Computed values

## ZrPt [Cmcm]
DFT (PBEsol) results
computed E_gap: 0.00 eV
experiment: band gap 0 eV (a metal, no gap)

## BiSb5Te9 [Cm], sheet, 1 layer
PBE+D3(BJ) results
computed E_gap: 0.77 eV

## NaCl-type ytterbium monoselenide
r2SCAN meta-GGA results
remark: doubtful
computed E_gap: 0.00 eV
experiment: band gap 1.45 eV (upper end of a quoted experimental range)

## trigonal Al6 Co1 Ni2 [#162]
AM05 results
computed E_gap: 0.00 eV

## (0001) α-quartz silica surface, film thickness 9.1 Å
HSE06+D3(BJ) results
computed E_gap: 5.37 eV
experiment: bulk SiO2 (quartz, P3121): band gap 9.0 eV (approximate)

## TiTa2NbO8 [Imm2]
HSE03 results
computed E_gap: 0.00 eV

## trigonal Hf1 S1 Se1 [#156]
DFT (PBE) results
computed E_gap: 0.61 eV

## monoclinic cobalt diphosphide (CoP2) [#14], (100) slab, film thickness 10.1 Å
r²SCAN0 results
remark: doubtful: the step to a band edge, which was taken from another method's bands, may not hold here
computed E_gap: 1.35 eV
experiment: bulk CoP2 (P21/c): band gap 0.34 eV (powder, temperature dependence of resistivity)